[DFT (PBEsol)] CsTlAl2O4 [C2]: mean atomic volume = 16 Å³ per atom
[r2SCAN meta-GGA] rhombohedral Fe3Os2 [R-3m, #166]: largest site-resolved magnetic moment = 2.88 μ_B, spontaneous magnetization = 0.46 T, magnitude of the spin polarisation P at the Fermi energy = 5 %, energy gain of the FM state over the most stable alternative spin configuration = -68 meV per magnetic atom
[r2SCAN+rVV10] FeNiSi [P63/mmc]: mean atomic volume = 11 Å³ per atom
[r2SCANh] olivine-type Mg2SiSe4: calculated band gap = 3.2 eV
[r2SCAN meta-GGA] tetragonal V3WMn8Al2Si2 [P4/mmm, #123]: mean atomic volume = 14 Å³ per atom
[PBEsol+DMFT at 600 K with a fixed double counting] Heusler Co2FeSi, double counting: fixed, kelvin: 600: proportion of states on the magnetic ions at the poorer edge of the DMFT band gap, defined as 0 if the gap is absent or set by a broad band = 0.0 %
[PBEsol+DMFT at 600 K with U = 6.2 eV, paramagnetic] MgMnCl4 [P2/m], u: 6.2, double counting: following, kelvin: 600: paramagnetic DMFT band gap = 5.2 eV, DMFT long-time local moment along one axis in the paramagnetic state, maximum over sites = 4.9 μ_B, largest DMFT instantaneous local moment m_inst along the spin quantisation axis = 4.88 μ_B
[r2SCAN+rVV10] rhombohedral MgCoSe2 [R3m, #160]: mean atomic volume = 24 Å³ per atom
[r2SCAN meta-GGA] tetragonal Fe6ZnInH2 [P4/mmm, #123]: magnetic moment = 1.5 μB per atom
[r2SCAN meta-GGA] orthorhombic RbCoO2 [Cmce, #64]: magnetic moment = 0.0 μB per atom
[HSE06 hybrid DFT] RaHgSe2 [Amm2]: calculated band gap = 1.9 eV
[r2SCAN meta-GGA] HfZrReTc3 [R3m]: mean atomic volume = 17 Å³ per atom
[r2SCAN meta-GGA] Co2FeAl [I4/mmm]: largest site-resolved magnetic moment = 2.94 μ_B, spontaneous magnetization = 1.28 T, magnitude of the spin polarisation P at the Fermi energy = 97 %, energy gain of the FM state over the most stable alternative spin configuration = 181 meV per magnetic atom; vs experiment: Co2FeAl (Fm-3m): saturation magnetisation = 1.23 T (bulk); CoFe0.5Al0.5 (Pm-3m): ordered moment = 2.68 μB (film, 10 nm, for Fe, 300 K, XMCD sum rules)
[r2SCAN meta-GGA] tetragonal BaNi2S2 [I4/mmm, #139] (remark: the magnetic order is undecided): magnetic moment = 0.4 μB per atom
[a search for the first decomposition (r2SCAN), in part estimated by learned potentials] Co5(PO4)3 [P1]: weight fraction released as O2 in the first step = 11.0 %
[HSE06 hybrid DFT] tetragonal Ba2AsH [P4/nmm, #129]: calculated minimum direct band gap = 1.25 eV